Simulation summary

HSE06 run on RuB₂ (space group Pnma) finished: theoretical band gap = 0.70 eV; vs experiment: RuB2 (Pmmn): band gap = 0 eV (a metal, no gap)